{"formula": "BaSrCa2O2S2", "sg": "#156", "xc": "GGA-PBEsol", "remark": "doubtful", "harmonic mean of the directional hole effective masses [m₀]": 2.910}
{"formula": "BaPd5", "sg": "#191", "xc": "GGA-PBEsol", "mass per unit volume [g/cm³]": 9.920, "average nearest-neighbor distance ⟨d_NN⟩ [angstrom]": 2.758, "unit-cell parameter a [angstrom]": 5.468, "lattice constant c [angstrom]": 4.328, "mean bond length between the Ba site and its 18 nearest neighbours [angstrom]": 3.377, "observed": "density 9.66 g/cm³ (CaCu5 type, X-ray density, X-ray powder diffraction), a = 5.54, c = 4.33 Å (CaCu5 type, X-ray powder diffraction)"}
{"formula": "NbCo2Sn", "sg": "Fm-3m", "xc": "GGA-PBEsol", "V/N [A^3/atom]": 14, "observed": "volume 14.56 Å³/atom (diffraction)"}
{"formula": "Sr2AgZn", "sg": "#38", "xc": "r²SCAN", "V/N [A^3/atom]": 32}
{"formula": "ScZr3Ge2", "sg": "#115", "xc": "AM05", "V/N [A^3/atom]": 19}
{"formula": "Sr2ZnO3", "sg": "#71", "xc": "HSE", "lowest optical phonon frequency at Γ (imaginary shown as negative) [cm^-1]": -93.34}
{"formula": "CaNiSn3", "sg": "#107", "xc": "r²SCAN", "near-Fermi-level density of states (DOS, window half-width ≈ 0.2 eV) [states/eV per atom]": 0.303, "ħω_p (directional average) [eV]": 4.213, "in-plane Drude plasma frequency [eV]": 4.384, "c-axis Drude plasma frequency [eV]": 3.846, "direction-averaged resistivity scaling figure of merit (ρ_0λ) [10⁻¹⁶ Ω m²]": 20.95, "(ρλ)_ab [10⁻¹⁶ Ω m²]": 20.12}
{"formula": "Ga5Sb3Te3", "sg": "#25", "xc": "GGA-PBEsol", "remark": "without LO-TO splitting", "highest-frequency Γ mode without LO–TO splitting [cm^-1]": 225}
{"formula": "TiRu4Pt", "sg": "#216", "case": "at the lattice parameters of TiCo4Pt", "xc": "r2SCAN+rVV10", "near-Fermi-level density of states (DOS, window half-width ≈ 0.2 eV) [states/eV per atom]": 1.133}
{"formula": "Mg8Ir2MnCu", "sg": "#89", "xc": "LAK", "remark": "not the ground state; doubtful: it includes the strain energy of another functional's geometry", "mixing energy relative to Mg4IrCu and Mg4IrMn in the I422 structure [meV atom⁻¹]": -6.618}
{"formula": "Ba3SrAg4Se6", "sg": "#8", "case": "biaxial ε_∥ = -1.5%, (100) plane", "xc": "r²SCAN", "lowest optical phonon frequency at Γ (imaginary shown as negative) [cm^-1]": 38.10}
{"formula": "Ag4Ta2AsPO12", "sg": "P1", "xc": "r²SCAN", "V/N [A^3/atom]": 14}